DFT results

We ran rVV10 on C6Al2Cl10N2S4 (No. 2) (remark: doubtful) and found that its orientationally averaged effective hole mass (harmonic average) is 2.660 m_0.
We ran r²SCAN on Hg2Tl4SeTe (P2/m) and found that its volume is 33.0 A^3/atom.
When a sheet of Cu2BrI is calculated with PBEsol+D3(BJ)+U, the calculated Eg^dir is 2.218 eV.
When Pb2YNbO6 (No. 12) (under biaxial strain of +0.8% in the (001) plane) is calculated with r²SCAN, the volume is 14.5 A^3/atom.
We ran PBEsol on Cd3PbSe4 (No. 221) (in the Cd3PbS4 lattice) and found that its bulk modulus is 110 GPa.
When lanthanum orthoferrite (LaFeO3) (No. 167) is calculated with PBEsol, the ΔHf is -2.45 eV/atom. Experiment gives LaFeO3 (Pnma) a formation enthalpy of -1351 kJ/mol (compiled experimental thermochemistry).
When K6GaBAs4 (C2) is calculated with HSE06, the calculated E_gap is 1.70 eV.
We ran HSE06+D3(BJ) on Ta4NbSe10 (Cm) and found that its density of states within about 0.4 eV of the Fermi energy is 0.446 states/eV per atom.
We ran PBEsol on In3Al2N2As3 (No. 160) (under biaxial strain of -1.2% in the (0001) plane) and found that its volume is 20.2 A^3/atom.
When Ti8CdCu3 (C2/m) (-1.2% uniaxial strain along [001]) is calculated with PBEsol, the density of states within about 0.4 eV of the Fermi energy is 0.888 states/eV per atom, the total energy per atom referenced to zero strain is 0.467 meV atom⁻¹ and the σ (uniaxial, tension positive) is -0.828 GPa.
We ran HSE06 on CuZnS2O8 (C2/m) (+1.5% biaxial strain in the (001) plane) and found that its cell length a is 7.978 Å, its unit cell dimension b is 5.322 Å, its unit-cell parameter c is 6.566 Å, its volumetric mass density is 3.827 g cm⁻³, its mean distance to the closest neighbouring atom is 1.550 Å and its d_min(O–first shell) is 1.456 Å.
We ran PBEsol+DMFT on Ca3V2O6 (No. 167) and found that its maximum PM-phase persistent d-shell moment is 1.946 Bohr magnetons and its maximum short-time (τ = 0) d-shell moment is 2.209 Bohr magnetons.
We ran PBEsol on BaNaNiF6 (No. 5) (in the BaCuNiF6 lattice) and found that its magnetic moment per atom is 0.11 μB per atom.
We ran PBEsol on rock-salt NaF (Fm-3m) (+1.6% biaxial strain in the (001) plane) (remark: without LO-TO splitting) and found that its top zone-centre optical mode is 262 cm^-1. In the lab, unstrained NaF (Fm-3m) shows a highest zone-centre phonon of 250.5 cm⁻¹.
We ran M06 on C3H12InN (R3m) and found that its calculated Eg^dir is 6.663 eV.
We ran PBEsol on YUBi2 (No. 123) and found that its density of states within about 0.2 eV of the Fermi energy is 2.191 states/eV per atom, its average electron speed at the Fermi level is 0.932 10⁵ m/s, its electron spin polarization in an energy window around EF is 89.26 %, its VRH shear modulus G is 18.08 GPa, its isotropic Young's modulus in the Voigt–Reuss–Hill (VRH) scheme is 49.58 GPa and its c11 is 92.43 GPa.
When SnMg3O4 (No. 166) is calculated with r²SCAN, the volume is 10.8 A^3/atom.
When Ta3Ti3Ir2 (R32) (on the lattice of Zr3Ti3Ir2) is calculated with r²SCAN, the mean distance to the closest neighbouring atom is 2.670 Å and the average Ta-site bond length (14 nearest neighbors) is 3.035 Å.
When CuSnSb2 (No. 122) (under biaxial strain of +0.75% in the (001) plane) is calculated with r²SCAN, the cell length a is 6.240 Å, the unit-cell parameter c is 12.19 Å, the volumetric mass density is 5.960 g cm⁻³, the mean distance to the closest neighbouring atom is 2.610 Å, the d_min(Sb–first shell) is 2.530 Å and the maximum first-shell Sb–neighbour separation r_max is 2.530 Å.
We ran r²SCAN+rVV10 on C6H18Cr2N12 (No. 148) (uniaxial [1-100] strain of +0.8%) (remark: doubtful) and found that its orientationally averaged effective hole mass (harmonic average) is 6.605 m_0.
We ran PBEsol on TiMo2TaSi4 (No. 25) (remark: doubtful) and found that its density of states within about 0.2 eV of the Fermi energy is 0.436 states/eV per atom.
We ran HSE06 on Y6In3O2 (No. 139) (under biaxial strain of +2.4% in the (001) plane) and found that its density of states within about 0.4 eV of the Fermi energy is 0.329 states/eV per atom, its total energy per atom referenced to zero strain is 9.150 meV atom⁻¹ and its mean in-plane stress (negative in compression) is 2.798 GPa.
When Y2ScInN4 (No. 5) is calculated with HSE06, the ΔHf is -1.38 eV/atom.
When GeH3BCl5NSi (No. 11) is calculated with rVV10, the effective mass of electrons is 2.30 m_0.